Calculated properties

When unstrained Cu3Sn (Cmcm) is measured, the volume is 14.27 Å³/atom (293 K, diffraction). At the DFT (PBEsol) level, Cu$_3$Sn intermetallic [P6$_3$/mmc] (biaxially strained by +1.2% in the (11-20) plane) shows a V/N of 14 Å³/atom.

According to DFT (PBEsol), strontium magnesium silver antimonide (Sr$_3$Mg$_2$Ag$_2$Sb$_4$) [P-3m1] has a V/N of 29 Å³/atom.